monoclinic ordered CuInSe0.5S1.5 [C2, no. 5]
functional: PET-MAD-S 1.6 (machine-learned potential)
volume: 22.0 Å^3/atom

rhombohedral Ba3Mn2O8 (barium manganate(V)) [R-3m, no. 166]
functional: DFT (PBEsol)
volume: 15.1 Å^3/atom
measured: volume 15.53 Å³/atom (295 K, diffraction)

orthorhombic NiAl (nickel monoaluminide) [Pnma, no. 62]
functional: PET-OMat-S (machine-learned potential)
volume: 12.2 Å^3/atom
measured: NiAl (Pm-3m): volume 11.96 Å³/atom (diffraction)

defect stannite zinc indium selenide
functional: MACE-MPA-0 (machine-learned potential)
volume: 28.8 Å^3/atom
measured: ZnIn2Se4 (I-4): volume 26.60 Å³/atom (diffraction)

cubic ordered Sn0.875Si0.125 [P-43m, no. 215]
functional: PET-MAD-S 1.6 (machine-learned potential)
volume: 33.3 Å^3/atom

orthorhombic SiC (silicon carbide) [Amm2, no. 38], biaxial ε∥ = +1%, (001) plane
functional: DFT (PBEsol)
volume: 11.0 Å^3/atom
measured: unstrained SiC (24-layer polytype, R3m): volume 10.37 Å³/atom (diffraction)

cubic Ag3Zn [Pm-3m, no. 221]
functional: DFT (PBEsol)
volume: 16.0 Å^3/atom

monoclinic GeSiP2O [Cc, no. 9]
functional: DFT (PBEsol)
volume: 18.6 Å^3/atom